Computed values

Crystal & Symmetry & Case & Functional & Remark & Result & experimental value \\
\hline
Sc2CrN3 & I4/mmm & - & rVV10 & not the ground state & density of states within about 0.2 eV of the Fermi level 0.247 states/eV per atom; spin polarisation near the Fermi level 64.85 %; largest spin moment on one atom 2.547 μB & - \\
SrMoO4 (strontium molybdate) & #15 & at the lattice parameters of HgMoO4 & TASK & - & theoretical band gap 3.83 eV & - \\
La2PdIrAl4 & #38 & - & r2SCAN+SOC & doubtful: it includes the strain energy of another functional's geometry & formation energy -0.83 eV per atom & - \\
Cs2Ba2AsSb & #99 & - & DFT (PBEsol) & doubtful & mean electronic relative permittivity 7.019; long-wavelength refractive index (mean over directions) 2.649 & - \\
Ni2AuAg & Fm-3m & on the lattice of Ni2AuSn & AM05 & - & density of states within about 0.2 eV of the Fermi level 1.520 states/eV per atom; mean Fermi velocity 1.745 10⁵ m/s; spin polarisation near the Fermi level -51.74 %; largest spin moment on one atom 0.232 μB & - \\
Mg3ZrRh4 & #123 & - & r2SCAN+rVV10 & - & formation energy -0.69 eV per atom & - \\
GaAlBiSb & #9 & shear strain of +1.5% between the [001] and [010] directions & DFT (PBEsol) & - & energy relative to the unstrained cell 0.556 meV/atom; shear stress 0.408 GPa & - \\
LiO (lithium peroxide) & #136 & - & r2SCAN meta-GGA & - & median energy of the optical transitions 9.804 eV & - \\
SnCSi3 & #8 & - & AM05 & doubtful: it includes the strain energy of another functional's geometry & formation energy 0.31 eV per atom & - \\
NbGeP & P4/nmm & - & r2SCAN meta-GGA & - & density 6.789 g/cm³; mean distance to the nearest neighbour 2.573 Å; lattice constant a 3.507 Å; lattice constant c 7.816 Å; mean distance from the Nb site to its 9 nearest neighbours 2.695 Å & - \\
BaSr2Zn3O6 & #5 & at 4.5 GPa & r2SCAN meta-GGA & - & lattice constant a 9.912 Å; lattice constant b 5.659 Å; lattice constant c 6.426 Å; density 5.575 g/cm³; mean distance to the nearest neighbour 2.039 Å; shortest distance from Zn to its first shell of neighbours 1.886 Å & - \\
VFe2ScN & #123 & - & optB88-vdW & - & net magnetic moment 0.00 μB per atom & - \\
4H-silver & - & uniaxial strain ∥ [11-20]: +2.4%, transverse dimensions constant & r2SCAN meta-GGA & without LO-TO splitting & highest zone-center phonon frequency 161 cm⁻¹ & - \\
RbCrF6 & #148 & -3.6% equibiaxial strain in (0001), other strain components zero & LDA+U & - & net magnetic moment 0.12 μB per atom & - \\
CsAgMgTe2 & #119 & uniaxially strained by -1.5% along [100] & B3LYP & - & theoretical band gap 2.87 eV & - \\
Mg3Er & #225 & - & r2SCAN meta-GGA & - & net magnetic moment 0.69 μB per atom & - \\
chalcopyrite silver thiogallate & #122 & - & N12 & - & lowest optical phonon at the zone centre (negative if imaginary) 41.75 cm⁻¹; mean electronic relative permittivity 6.345; long-wavelength refractive index (mean over directions) 2.519 & electronic permittivity 5.7 (chalcopyrite), refractive index 2.4 (chalcopyrite, mid-infrared) \\
ZnCdHg2SeS2Te & #6 & - & WC & doubtful: it includes the strain energy of another functional's geometry & formation energy -0.34 eV per atom & - \\
ZrWMo2 & #225 & - & DFT (PBEsol) & - & volume 16.5 Å³ per atom & - \\
Mo3Ru & P4/mmm & - & DFT (PBEsol) & - & bulk modulus 287 GPa & - \\
LaRuCoB2 & #119 & - & r2SCAN meta-GGA & - & resistivity times mean free path, ρλ (along c) 31.73 10⁻¹⁶ Ω m² & - \\
Mn2B (dimanganese boride) & #140 & at 8 GPa & r2SCAN meta-GGA & - & volume 8.4 Å³ per atom & Mn2B (I4/mcm) at ambient pressure: volume 9.29 Å³/atom (diffraction) \\
KLiBe2P2 & #164 & - & HSE12s & - & theoretical smallest direct gap 2.514 eV & - \\
CuPSe & #62 & - & r2SCAN meta-GGA & without LO-TO splitting & highest zone-center phonon frequency 420 cm⁻¹ & - \\